Simulation summary

When ordered K0.5Na0.5SbO3 (R3) is calculated with PBEsol, the ρ is 4.581 g/cc, the mean nearest-neighbour distance is 2.094 Å, the unit-cell parameter a is 5.387 Å, the lattice parameter c is 17.38 Å, the mean nearest-neighbour (NN) distance of sodium for a coordination number of 6 is 2.602 Å and the mean nearest-neighbour (NN) distance of potassium for a coordination number of 6 is 2.648 Å. When an aluminum-on-zinc substitution (AlZn) in ordered Cd0.5Zn0.5Te (P3m1) (1 in 9) is calculated with PBEsol (remark: doubtful: it includes the strain energy of another functional's geometry), the substitution energy E_sub is 0.79 eV. We ran r²SCAN on a neutral sulfur vacancy defect (VS) (next to 1 Hf and 2 Ti) in a sheet of ordered Hf0.5Zr0.25Ti0.25S2 (36-atom cell, from the pure elements) (remark: doubtful: it includes the strain energy of another functional's geometry) and found that its formation energy E_f is 2.29 eV. We ran PBE+D3(BJ) on ordered TiS0.5Se0.75Te0.75 (P3m1) and found that its electronic density of states near the Fermi level (within about 0.4 eV) is 0.643 states/eV per atom. We ran PBEsol on Cu2ZnSnSe3S (P1) and found that its ρ is 5.506 g/cc, its mean nearest-neighbour distance is 2.347 Å, its unit-cell parameter a is 5.591 Å, its unit cell dimension b is 5.595 Å, its lattice parameter c is 6.836 Å and its mean nearest-neighbour (NN) distance of sulfur for a coordination number of 4 is 2.330 Å. When Ni2SbPS6 (P31m) is calculated with LDA+U, the largest on-site spin moment is 0.862 μB. We ran PBE on the (001) surface plane of rock-salt lead sulfide (14.7 Å film) and found that its computed electronic band gap is 0.85 eV. When bulk PbS (Fm-3m) is measured, the band gap is 0.41 eV (powder, diffuse reflectance). When the (110) surface plane of zinc-blende mercury selenide (17.4 Å film) is calculated with PBEsol, the EA is 5.16 eV.